DFT results

| crystal | space group | system | functional | remark | result | expt. |
|---|---|---|---|---|---|---|
| K2CdSnS4 | I-42m | at 3 GPa | r²SCAN | - | volume 23 Å³ per atom | - |
| LaNiCuGa | R3m | - | r²SCAN | - | lattice constant a 4.219 Å; lattice constant c 14.72 Å; density 7.265 g/cm³; mean distance to the nearest neighbour 2.552 Å; shortest distance from Ga to its first shell of neighbours 2.443 Å; longest distance from Ga to its first shell of neighbours 2.512 Å | - |
| Mn4Fe3Ni | P4/mmm | - | GGA-PBEsol | - | energy of formation 0.1 eV per atom | - |
| Rh | P63/mmc | - | GGA-PBEsol | - | density of states within about 0.2 eV of the Fermi level 1.451 states/eV per atom; mean Fermi velocity 4.211 10⁵ m/s; Drude plasma energy (mean over directions) 8.250 eV; Drude plasma energy (in the basal plane) 8.198 eV; Drude plasma energy (along c) 8.353 eV; resistivity times mean free path, ρλ (mean over directions) 3.970 10⁻¹⁶ Ω m² | Rh (Fm-3m): plasma energy = 4.16 eV (from infrared Drude fit, optical), plasma energy = 5.19 eV (from infrared Drude fit, optical), product of resistivity and mean free path = 4.5 10⁻¹⁶ Ω m² (film, by Fuchs' model, Fuchs-Sondheimer fit of resistivity against thickness) |
| SrSnF6 | P312 | +1.8% shear strain between [11-20] and [1-100] | SevenNet-l3i5 (machine-learned potential) | - | energy relative to the unstrained cell 0.133 meV/atom; shear stress 0.132 GPa | - |
| MnPd2In | Fm-3m | - | HSE | - | net moment 1.2 μB per atom | - |
| β-BaZrP2O8 | - | - | HSE | without LO-TO splitting | top optical phonon 1226 cm⁻¹ | - |
| Nb4Au | C2/m | - | HSE | - | density of states within about 0.2 eV of the Fermi level 0.711 states/eV per atom | - |
| K3CdH5 | I4/mcm | - | MACE-MPA-0 (machine-learned potential) | - | energy of formation -0.2 eV per atom | - |
| HfSe2 | R-3m | at 1 GPa | LDA | - | volume 23 Å³ per atom | - |
| ordered CdS0.25Se0.75 | Pmn21 | at 6 GPa | r²SCAN | - | calculated band gap 1.4 eV | - |
| monoclinic Bi2O3 | - | at 15 GPa | r²SCAN | - | longest distance from O to its first shell of neighbours 2.394 Å; change in volume -14.71 % | - |
| Cs3SO4H | P-43m | - | HSE | - | lowest optical phonon at the zone centre (negative if imaginary) 20.14 cm⁻¹ | - |
| PdAuZn | Cm | -2.25% biaxial strain in the (001) plane | r²SCAN | - | lattice constant a 8.373 Å; lattice constant b 3.861 Å; lattice constant c 5.715 Å; density 13.57 g/cm³; mean distance to the nearest neighbour 2.633 Å; shortest distance from Zn to its first shell of neighbours 2.581 Å | - |
| ordered In0.5Ga0.5P | R3m | - | PET-OMat-S (machine-learned potential) | - | lowest optical phonon at the zone centre (negative if imaginary) 46.61 cm⁻¹ | - |
| Al2Se3 | Cc | - | PBE0 | - | volume 25 Å³ per atom | volume = 24.63 Å³/atom (diffraction) |
| Sr2NiCuSb2 | P-6m2 | -1.2% biaxial strain in the (0001) plane | LDA | - | density of states within about 0.2 eV of the Fermi level 0.456 states/eV per atom; energy relative to the unstrained cell 4.259 meV/atom; mean in-plane stress, positive in tension -2.256 GPa | - |
| ScCu4Ga | F-43m | - | HSE12s | - | lowest optical phonon at the zone centre (negative if imaginary) 82.29 cm⁻¹ | - |
| AlGaPSb | Pmc21 | - | TM | - | energy of formation -0.2 eV per atom | - |
| ScAl3N4 | Amm2 | -1.6% uniaxial strain along [010] | HSE | - | calculated band gap 4.1 eV | - |
| ordered Sc0.75In0.25N | I4/mmm | +2% uniaxial strain along [001], other dimensions held | vdW-DF-C09 | - | calculated smallest direct gap 0.669 eV | - |
| YIrP2 | I-4m2 | - | GGA-PBEsol | - | elastic constant C13 120.1 GPa; elastic constant C33 266.6 GPa; elastic constant C44 93.20 GPa; Poisson's ratio (Hill average) 0.300; longitudinal speed of sound in a polycrystal 5.418 km/s; transverse speed of sound in a polycrystal 2.894 km/s | - |
| AlB2-type YSi2 | - | +0.8% uniaxial strain along [0001] | HSE | - | lowest optical phonon at the zone centre (negative if imaginary) 108.7 cm⁻¹ | - |
| Zr2GeTiO8 | I-4 | - | DD-RSH-CAM | - | calculated band gap 6.2 eV | - |
| MgSe | R3m | +0.8% uniaxial strain along [1-100] | HSE12 | - | calculated smallest direct gap 3.932 eV | unstrained MgSe (zincblende, F-43m): band gap = 4.0 eV |
| Sr2ZnSbBi | Pmmn | - | r²SCAN | - | lowest optical phonon at the zone centre (negative if imaginary) 42.83 cm⁻¹ | - |
| Ti2O | P42/mnm | on the lattice of Zr2O | r²SCAN | - | resistivity times mean free path, ρλ (along c) 13.88 10⁻¹⁶ Ω m² | - |
| Hg3ZnS2Te2 | Pmm2 | - | Stillinger-Weber (force field) | - | volume 28 Å³ per atom | - |
| NbMoCuAl5 | Pmm2 | - | HSE | doubtful: it includes the strain energy of another functional's geometry | energy of formation -0.4 eV per atom | - |
| LiCu2Si | Fm-3m | - | HSE12s+SOC | - | lowest optical phonon at the zone centre (negative if imaginary) 129.6 cm⁻¹ | - |
| LaHfGe | Fmmm | - | HSE12s | - | density of states within about 0.4 eV of the Fermi level 1.010 states/eV per atom | - |
| ordered AlP0.4As0.6 | I-4m2 | at 6 GPa | GGA-PBEsol | - | volume 20 Å³ per atom | - |